Calculated properties

compound & symmetry & measured & functional & remark & result \\
\hline
alpha-Co$_{2}$O$_{4}$Si & - & ordered moment = 3.37 μB (olivine, single crystal, for Co, 2.5 K, Co2 site (x,1/4,z), total moment, single-crystal neutron diffraction) & r2SCAN meta-GGA & - & maximum local magnetic moment 2.57 Bohr magnetons; saturation magnetization 0.24 T; energy by which FM order is favored over the best competing order -10 meV per magnetic atom \\
Y3O & R-3c & - & r2SCAN+rVV10 & - & maximum local magnetic moment 0.15 Bohr magnetons; saturation magnetization 0.00 T; magnitude of the spin polarisation of the Fermi-level density of states 0.00 % \\
Ga4V2O9 & P-3c1 & - & r2SCAN meta-GGA & - & maximum local magnetic moment 1.51 Bohr magnetons; saturation magnetization 0.00 T; energy by which FM order is favored over the best competing order -2 meV per magnetic atom \\
Ca3V2O7 & Cmc21 & - & r2SCAN+U & - & maximum local magnetic moment 0.77 Bohr magnetons \\
orthorhombic Mn$_{2}$Pd$_{5}$Zn & Cmmm & - & r2SCAN meta-GGA & - & maximum local magnetic moment 4.17 Bohr magnetons; saturation magnetization 0.90 T; magnitude of the spin polarisation of the Fermi-level density of states 4 %; energy by which FM order is favored over the best competing order 27 meV per magnetic atom \\
monoclinic InMnO$_{6}$Te & Pc & - & r2SCAN+U & the magnetic order is undecided & maximum local magnetic moment 3.37 Bohr magnetons; saturation magnetization 0.00 T; energy by which FM order is favored over the best competing order 0.0 meV per magnetic atom \\
monoclinic Hf$_{3}$N$_{2}$Ti & C2/m & - & r2SCAN meta-GGA & the magnetic order is undecided & maximum local magnetic moment 0.39 Bohr magnetons; saturation magnetization 0.00 T; magnitude of the spin polarisation of the Fermi-level density of states 0.00 %; energy by which FM order is favored over the best competing order -3 meV per magnetic atom \\
orthorhombic CoO$_{6}$Y$_{3}$ & Cmc2$_{1}$ & - & r2SCAN meta-GGA & - & maximum local magnetic moment 2.71 Bohr magnetons; saturation magnetization 0.35 T; energy by which FM order is favored over the best competing order 1 meV per magnetic atom \\
tetragonal B$_{2}$MnW$_{2}$ & P4/mbm & - & r2SCAN meta-GGA & - & maximum local magnetic moment 2.43 Bohr magnetons; saturation magnetization 0.00 T; magnitude of the spin polarisation of the Fermi-level density of states 0.00 %; energy by which FM order is favored over the best competing order -37 meV per magnetic atom \\
orthorhombic Fe$_{4}$Mn & Fmmm & - & r2SCAN meta-GGA & - & maximum local magnetic moment 3.25 Bohr magnetons; saturation magnetization 0.00 T; magnitude of the spin polarisation of the Fermi-level density of states 0.00 %; energy by which FM order is favored over the best competing order -9 meV per magnetic atom \\
Ba6Ga3O & Cmc21 & - & r2SCAN meta-GGA & - & maximum local magnetic moment 0.39 Bohr magnetons; saturation magnetization 0.03 T; magnitude of the spin polarisation of the Fermi-level density of states 71 %; energy by which FM order is favored over the best competing order 27 meV per magnetic atom \\
NaCrSe2 & R-3m & ordered moment = 2.3 μB (for Cr, neutron diffraction), saturation moment per atom = 0.75 μB (single crystal, in a saturating field, 2 K, SQUID magnetometry) & r2SCAN meta-GGA & the magnetic order is undecided & maximum local magnetic moment 2.97 Bohr magnetons; saturation magnetization 0.42 T; energy by which FM order is favored over the best competing order 0.0 meV per magnetic atom \\